Computed values

MgCd2Zn3O6 [C2], (100) surface, 15.2 Å film by r2SCAN meta-GGA (remark: doubtful: it includes the strain energy of another functional's geometry) -> surface energy 0.99 J/m^2
TaV3Nb2N6 [P-6] by DFT (PBEsol) -> atomic volume 10.3 Å3/atom
MoReSe$_{4}$ [C2/m], isolated sheet, 2 layers by PBE+D3(BJ) -> average nearest-neighbor distance 2.514 Å, thickness excluding van der Waals radii 9.974 Å, average layer-to-layer distance 6.403 Å
wurtzite InN [P63mc] by WC (remark: doubtful: it includes the strain energy of another functional's geometry) -> enthalpy of formation -0.16 eV/atom; vs expt.: formation enthalpy -4.8 kcal/mol (298 K)
R8 germanium [R$\bar{3}$], point defect V$_\text{Ge}^{×}$ (site 1 of 2), 32-atom cell, from the pure elements by Tersoff (force field) (remark: doubtful: it relaxed to a cell whose proportions differ from the given one's by over 8%) -> E$_{f}$ 2.21 eV
Ga$_{4}$PAs$_{2}$Sb [Pmm2], point defect V$_\text{As}^{×}$ (site 2 of 2), 32-atom cell, from the pure elements by MACE-MPA-0+D3(BJ) (machine-learned potential) -> E$_{f}$ 2.39 eV
Ga$_{2}$TeSe [R3m], isolated sheet, 2 layers by PBE+D3(BJ) -> calculated band-gap energy 0.96 eV; vs expt.: GaTe0.5Se0.5 (alloy, monoclinic, C2/m): band gap 1.8 eV (nanostructure, photoluminescence)
Ga$_{2}$AlAs$_{3}$ [P6$_{3}$mc], point defect Cd$_\text{Ga}$ (site 2 of 2), 1 in 12 by DFT-LDA -> calculated width of the largest electronic gap close to E$_{F}$ 0.327 eV, calculated highest occupied to lowest unoccupied eigenvalue gap 0.000 eV
ZrCuSiP [P4/nmm] by DFT (PBEsol) -> electronic density of states near the Fermi level (within about 0.4 eV) 0.189 states/eV per atom
Pb$_{2}$MgSeTe$_{2}$ [I4mm], (110) facet, 12.6 Å film by HSE06@PBE -> E$_{vac}$ − E$_{CBM}$ 3.69 eV
SiC3 [R3m], (11-20) surface, 4.2 Å film by DFT (PBEsol) -> surface energy 1.85 J/m^2
tantalum monocarbide, slab model of the (11$\bar{2}$0) surface, about 8 Å thick, with V for the outermost Ta by DFT (PBE) -> WF 3.99 eV
potassium dithioferrate [C2/c] by DFT-LDA -> maximum spin magnetic moment on a single atom 2.493 μ_B; vs expt.: ordered moment 2.43 μB (for Fe, moment 13 deg from chain axis)
Ga$_{2}$AlN$_{3}$ [P3m1], (11$\bar{2}$0) facet, 6.4 Å film by r2SCAN+rVV10 -> E$_{vac}$ − E$_{CBM}$ 3.90 eV
C54 titanium digermanide, (010) facet, 10.8 Å film by PET-OMat-S (machine-learned potential) -> surface energy 1.28 J/m^2
HfZrO4 [Pmmn], (010) surface, 5.4 Å film by DFT (PBE) -> E$_{vac}$ − E$_{CBM}$ 2.13 eV
SnSi3O8 [Pmmm], Al substituting for Si (site 1 of 3), 1 in 9 by DFT-LDA (remark: doubtful: it includes the strain energy of another functional's geometry) -> energy of substitution 0.88 eV
4H-silicon carbide, (10$\bar{1}$0) facet, 10.7 Å film, hydrogen-capped by DFT-LDA -> calculated lowest direct bandgap 2.521 eV; vs expt.: bulk SiC (cubic, F-43m): smallest direct gap 6.0 eV (300 K)
Ge$_{2}$Sn$_{3}$SiN$_{8}$ [C2] by DFT (PBEsol) -> atomic volume 12.7 Å3/atom
CoCu$_{4}$ [C2/m], (100) facet, 10.9 Å film by DFT (PBEsol) -> average nearest-neighbor distance 2.458 Å, film thickness measured between the outermost atomic centers 10.01 Å, minimum distance between any two atoms 2.441 Å
cubic gallium(III) nitride by r2SCAN meta-GGA -> calculated width of the largest electronic gap close to E$_{F}$ 2.169 eV, calculated highest occupied to lowest unoccupied eigenvalue gap 2.169 eV; vs expt.: band gap 3.23 eV (zincblende, 298 K)
alpha-cristobalite SiO2 [P43212] by DFT (PBEsol) (remark: doubtful) -> lattice parameter c 7.036 Å; vs expt.: a = 4.973, c = 6.926 Å (diffraction)
Zn$_{2}$SnSiN$_{4}$ [Pc] by PBE+D3 -> atomic volume 12.1 Å3/atom
La$_{4}$Y$_{2}$O$_{9}$ [C2/m] by r2SCAN meta-GGA (remark: doubtful: it includes the strain energy of another functional's geometry) -> enthalpy of formation -3.79 eV/atom
Li$_{6}$CdCl$_{8}$ [Fm$\bar{3}$m] by r2SCAN meta-GGA -> CBM effective mass 0.50 m0
Hg$_{4}$SeS$_{3}$ [Pmm2] by PET-OMat-S (machine-learned potential) -> G$_{VRH}$ 16.61 GPa, E$_{Hill}$ 44.61 GPa, highest Γ-point phonon frequency of the simulation cell 250.1 cm-1, VRH Poisson's ratio 0.343, aggregate compressional wave velocity V$_{P}$ 3.091 km/s, transverse wave speed c$_{T}$ in a polycrystalline solid 1.511 km/s
marcasite-type iron diselenide [Pnnm], point defect Fe$_\text{Se}^{×}$, 24-atom cell, Se-rich by DFT (PBE) (remark: doubtful) -> E$_{f}$ 3.65 eV
K [Im-3m], (001) surface, 7.8 Å film by WC -> WF 2.13 eV; vs expt.: K (A2 (bcc), Im-3m): work function 2.25 eV (photoelectric)
W$_{4}$Ta$_{3}$Mo [Pm] by DFT (PBEsol) -> electronic density of states near the Fermi level (within about 0.4 eV) 0.785 states/eV per atom, energy of mixing ΔE$_{mix}$ (reference states: WMo and WTa, both in space group Ama2) 4.514 meV atom⁻¹
MgZnO$_{2}$ [R3m], (11$\bar{2}$0) facet, 4.8 Å film by AM05 -> E$_{vac}$ − E$_{CBM}$ 2.96 eV
skippenite (Bi$_{2}$Se$_{2}$Te) [R$\bar{3}$m], isolated sheet, 2 layers by PBE+D3(BJ) -> E$_{vac}$ − E$_{CBM}$ 4.78 eV
MgCu2-type ScAl$_{2}$, point defect Zr$_\text{Sc}$, 1 in 8 by PET-OMat-S (machine-learned potential) -> energy of substitution -0.09 eV